Compound	Symmetry	experimental value	Theory	Result
Ba1 Cu2 Ge1 S4	P3₁21	band gap = 2.49 eV (UV-vis diffuse reflectance)	hybrid DFT (HSE06)	calculated smallest direct gap 2.45 eV
lithium lutetium fluoride	I4₁/a	refractive index = 1.49 (single crystal, at 1000 nm, along c)	PBE0, of the electrons alone, at long wavelengths	birefringence Δn 0.026; n 1.481
TiV2N	P4/nmm	-	DFT (r2SCAN)	formation energy per atom -1.01 eV/atom
Al3 Cr1(1 1 2) slab	I4/mmm	-	DFT (r2SCAN)	electron work function 4.24 eV